Calculated properties

Compound, Symmetry, System, Functional, Remark, Result, experiment
Ti4SiC2As, P-6m2, -, r2SCAN, -, electron-phonon resistivity at 300 K 27.8 uOhm cm, -
CsRb3K2As2, No. 156, at p = 2 GPa, HISS, -, average volume per atom 37.0 A^3/atom, -
Ga5Al2SbAs6, No. 160, -, r2SCAN, -, average volume per atom 23.6 A^3/atom, -
strontium phosphide, No. 12, -, r2SCAN, -, E_f -1.28 eV atom⁻¹, Sr3P2 (phase not stated): formation enthalpy -152 kcal/mol (298 K)
Sc2PO, No. 166, -, HSE06, -, average volume per atom 14.6 A^3/atom, -
HP-Bi2O3, P31c, "+1.6% biaxial strain in the (10-10) plane, other dimensions held", r2SCAN, without LO-TO splitting, highest phonon wavenumber at q = 0 (without LO–TO splitting) 570 1/cm, -
TiCu4, I4/m, -, EAM (force field), without LO-TO splitting, highest phonon wavenumber at q = 0 (without LO–TO splitting) 283 1/cm, -
SrLaPt2P2, P-3m1, -, PBEsol+SOC, -, calculated electronic band gap 0.00 eV, -
BaZnSi, P-6m2, -, PET-OMat-S (machine-learned potential), -, average volume per atom 27.3 A^3/atom, BaZnSi (P63/mmc): volume 26.90 Å³/atom (diffraction)
NaAgYInI6, No. 146, -, PET-MAD-S 1.6 (machine-learned potential), without LO-TO splitting, highest phonon wavenumber at q = 0 (without LO–TO splitting) 160 1/cm, -
Cd2Zn2S3Se, No. 35, -, MACE-MPA-0 (machine-learned potential), -, "isotropic shear modulus μ (Hill approximation) 21.30 GPa; Young's modulus (Voigt–Reuss–Hill average) 56.67 GPa; Voigt-Reuss-Hill Poisson ratio ν_VRH 0.330; isotropic aggregate V_P 4.271 km s⁻¹; speed of sound (shear waves, polycrystal) 2.151 km s⁻¹; Debye temperature derived from elastic moduli 249.2 K", -
Au4Si, No. 121, -, vdW-DF3-opt1, -, electronic density of states near the Fermi level (within about 0.4 eV) 0.156 states/eV per atom, -
CsKOsO4, I-4, -, PBEsol, -, calculated electronic band gap 1.35 eV, -
2H-TaS2, P63/mmc, +1.5% uniaxial strain along [11-20], HSE06+D3(BJ), -, average volume per atom 18.1 A^3/atom, unstrained TaS2 (P63/mmc): volume 19.18 Å³/atom (diffraction)
CoPd2In2, No. 156, -, PBEsol, -, electronic density of states near the Fermi level (within about 0.2 eV) 0.853 states/eV per atom; degree of spin polarisation around E_F -42.29 %; max. atomic spin moment m_s 1.173 μB, -
LiCuAl2Te4, No. 82, -, HSE06, -, calculated direct band gap 2.571 eV, -